Computed values

Crystal, Symmetry, Case, Theory, Remark, Result, measured
chalcopyrite zinc germanium arsenide, -, "Se dopant on an As site (Se_As), +3% biaxial strain in the (001) plane, 1/16 doping", DFT-PBEsol, -, a-axis length 5.829 Å; c lattice constant 10.92 Å; mean dopant-site bond length (CN = 4) 2.555 Å; change in average atomic volume 0.650 %, -
Al2CuRu, P4/mmm, "neutral C interstitial (C_i), simulation box of 32 atoms", DFT-PBE, -, N(E) within ~0.4 eV of EF 0.301 states/eV per atom, -
VLu2AsS8, I-4m2, -, SevenNet-0 (machine-learned potential), -, ΔEf -0.91 eV atom⁻¹, -
Sn2PbS3, P-3m1, -, DFT-PBE, -, a-axis length 4.167 Å; c lattice constant 10.21 Å; theoretical density 5.850 g/cm3; average nearest-neighbor distance 2.935 Å; shortest interatomic distance 2.923 Å, -
Si4Ge2CSn, P3m1, -, GFN1-xTB (tight binding), -, N(E) within ~0.4 eV of EF 0.263 states/eV per atom, -
YNbO4 (yttrium niobate), P21, -, DFT-PBE, -, atomic volume 12.2 A^3/atom, YNbO4 (C2/c): volume = 12.36 Å³/atom (diffraction)
ZnTe (zinc telluride), -, "(110) surface, 8.7 Å thin film", SevenNet-l3i5 (machine-learned potential), -, surface energy γ 0.22 J/m^2, "surface energy = 0.56 J/m² ((110) face, fracture energy, fracture experiments)"
AlGaInN3, Cm, "(010) surface, 4.9 Å thin film", PET-OMat-S (machine-learned potential), -, surface energy γ 1.71 J/m^2, -
alpha-quartz silicon dioxide, P3221, "(10-10) surface, 11.4 Å thin film", LAK, doubtful: the cell's symmetry or starting geometry may have kept it from a lower structure, electron affinity (EA) 4.57 eV, SiO2 (phase not stated): electron affinity = 0.9 eV
TiSiC2, R3m, -, DFT-PBEsol, -, calculated largest gap near EF 1.234 eV; calculated E_LUMO − E_HOMO 1.234 eV, -
IrTiO4, Cmmm, "(100) surface, 12.8 Å thin film", DFT (LDA), doubtful: it includes the strain energy of another functional's geometry, surface energy γ 1.71 J/m^2, -
ZrTiS2Se2, Pm, "sheet, 2 layers", DFT-PBE, -, WF 5.43 eV, -
NiH, Fm-3m, -, DFT-PBE, -, atomic volume 6.4 A^3/atom, -
Sr2CuO3 (distrontium cuprate), Immm, -, PBE+D3, -, N(E) within ~0.2 eV of EF 0.121 states/eV per atom, -
Al3GaIn2As6, Cm, -, optB88-vdW, -, ΔEf -0.42 eV atom⁻¹, -
In6PAs5, P3m1, "neutral H interstitial (H_i), simulation box of 36 atoms", r2SCAN+D4, -, calculated largest gap near EF 0.278 eV; calculated E_LUMO − E_HOMO 0.000 eV, -
WTaCSi, P-1, biaxially strained by +1.2% in the ordered crystal's own (001) plane, PW91, -, N(E) within ~0.4 eV of EF 0.409 states/eV per atom, -
Ti2SSe3, P3m1, "neutral Se vacancy (site 2 of 3), 24-atom cell", PBE+D3(BJ), doubtful, N(E) within ~0.4 eV of EF 0.458 states/eV per atom, -
stannite copper cadmium germanium selenide, I-42m, -, PBE+D3(BJ), -, calculated E_LUMO − E_HOMO 0.000 eV, -
Cd3Sc, P63/mmc, "Lu dopant on a Sc site (Lu_Sc), 1 in every 6 substituted", DFT-PBEsol, -, substitution energy E_sub 0.10 eV, -
CoMnF4, -, "(100) slab, thickness ≈ 10 Å, indexed as {110} in the underlying tetragonal cell, Br substituted for the outermost F", PBE+U, -, magnetization M 1.33 μB/atom, -
Al2GaInN4, I-4, "(100) surface, 11.5 Å thin film", HSE06@PBE, -, electron affinity (EA) 4.20 eV, -
RhLaGe3, I4mm, "(100) surface, 6.6 Å thin film", vdW-DF-C09, -, N(E) within ~0.2 eV of EF 0.368 states/eV per atom, -
TiAl2, Cmmm, "(010) surface, 6.0 Å film", DFT (LDA), doubtful: it includes the strain energy of another functional's geometry, surface energy γ 1.94 J/m^2, -
Cd2ZnMg3Te6, Cm, "(010) surface, 6.8 Å thin film", PBEsol+D3, -, electron affinity (EA) 3.32 eV, -
Zn2Mg2SiGeS8, C2/m, -, DFT-r2SCAN, -, maximum zone-centre phonon frequency ω_max of the modelled cell 415.6 cm-1; ΔE_mix vs. Imma MgZnGeS4 and Imma MgZnSiS4 0.396 meV atom⁻¹, -
Mn2CrSe3, Immm, "(100) surface, 5.6 Å thin film", DFT-PBEsol, -, N(E) within ~0.2 eV of EF 0.688 states/eV per atom; spin polarization near the Fermi level 20.27 %; highest spin magnetic moment among all atomic sites 3.900 Bohr magnetons, -
TaBaS3, P63/mmc, "(10-10) surface, 12.0 Å thin film", DFT-PBE, -, WF 3.03 eV, -
Zr2W2S6TeSe, -, freestanding sheet, PET-OMAD-S (machine-learned potential), -, ΔEf -0.96 eV atom⁻¹, -
CoNiSi4, -, "(11-20) film, about 9 Å thick ({110} on the underlying cubic axes), with Ru for the outermost Co", DFT-PBE, -, WF 4.75 eV, -
Ti2P, P-62m, "neutral Ti-site vacancy (V_Ti) (11-fold site), simulation box of 27 atoms", DFT-PBE, -, mean outward NN displacement Δr around the defect -0.028 Å; largest displacement magnitude among host-lattice atoms 0.193 Å, -
LiC6, P6/mmm, "(10-10) surface, 7.5 Å film", DFT-r2SCAN, -, WF 5.70 eV, -